- SnSi$_5$C$_6$ (space group Cm), (001)-plane biaxial strain: -1.2%: MACE-MPA-0 (machine-learned potential) volume 11.3 Å³/atom
- MgZnO$_2$ (space group R-3m), +1% strain along [11-20], no Poisson relaxation: GGA-PBEsol calculated band gap 2.12 eV; vs lab value: Mg0.5Zn0.5O (alloy): band gap 4.5 eV (film)
- LaAlTa$_2$O$_8$ (space group C2), (100)-plane biaxial strain: +2%: HSE calculated band gap 4.94 eV
- MnFe (space group P4/mmm): GGA-PBEsol (remark: doubtful: the run may have ended in a false, metastable or unconverged electronic or spin state) density 9.125 g/cm³, mean distance to the nearest neighbour 2.425 Å, lattice constant a 2.425 Å, lattice constant c 3.429 Å, mean distance from the Mn site to its 12 nearest neighbours 2.425 Å
- ScTiN2 (space group P4/mmm), P4/mmm order with 22% unlike pairs: GGA-PBEsol volume 10.2 Å³/atom
- ScPb$_2$NbO$_6$ (space group P4/mmm): LAK (remark: doubtful) hole mass (harmonic mean over directions) 0.514 m_e
- Cr4GaSe8 (space group F-43m): SevenNet-l3i5 (machine-learned potential) (remark: without LO-TO splitting) top optical phonon 272 cm-1
- PdNb$_2$S$_6$, nanosheet: GGA-PBEsol lattice constant a 3.231 Å, lattice constant b 17.95 Å, mean distance to the nearest neighbour 2.389 Å, height between the outermost atoms 3.649 Å
- InAlN$_2$ (space group P3m1), -3% uniaxial strain parallel to [0001]: WC energy relative to the unstrained cell 10.22 meV/atom, uniaxial stress, positive in tension -8.074 GPa
- zinc-blende ZnSe (space group F-43m), -1% uniaxial strain parallel to [111]: RPBE volume 24.3 Å³/atom; vs lab value: unstrained ZnSe (F-43m): volume 22.76 Å³/atom (diffraction)
- Sn$_2$GeSiO$_8$ (space group Pm), (001)-plane biaxial strain: -1.5%: rigid-ion Morse (force field) energy relative to the unstrained cell 5.659 meV/atom, mean in-plane stress, positive in tension -5.905 GPa
- InS, sheet, on the lattice of InSe: GGA-PBEsol (remark: without LO-TO splitting) top optical phonon 266 cm-1
- alpha-LiAlO$_2$, +2% biaxial (0001) strain at constant perpendicular cell length: rigid-ion Morse (force field) lowest optical phonon at the zone centre (negative if imaginary) 260.2 cm⁻¹
- In$_4$Sb$_3$P (space group P-43m): r²SCAN Vickers hardness (empirical estimate) 3.636 GPa, longitudinal speed of sound in a polycrystal 3.836 km/s, transverse speed of sound in a polycrystal 2.104 km/s, elastic Debye temperature 218.5 K
- CrPS$_4$, nanosheet: r²SCAN+rVV10 electron affinity 4.84 eV
- trigonal Se (space group P3$_1$21), +2% uniaxial strain parallel to [11-20]: r²SCAN+D3(BJ) volume 27.2 Å³/atom; vs lab value: unstrained Se (P3121): volume 27.26 Å³/atom (diffraction)